Pt3TeSe2 (space group P-3m1) / rev-vdW-DF2 / atomic volume 21 Å^3/atom
MoBO3 (space group P-6m2), no spin / hybrid DFT (HSE06) / atomic volume 12 Å^3/atom
KSi₃As₃ (space group Pmn2₁, No. 31) / r2SCAN+rVV10 / atomic volume 25 Å^3/atom
HT-CoLiO₂ / r2SCAN+U / atomic volume 8 Å^3/atom; vs measured: volume = 8.04 Å³/atom (298 K, diffraction)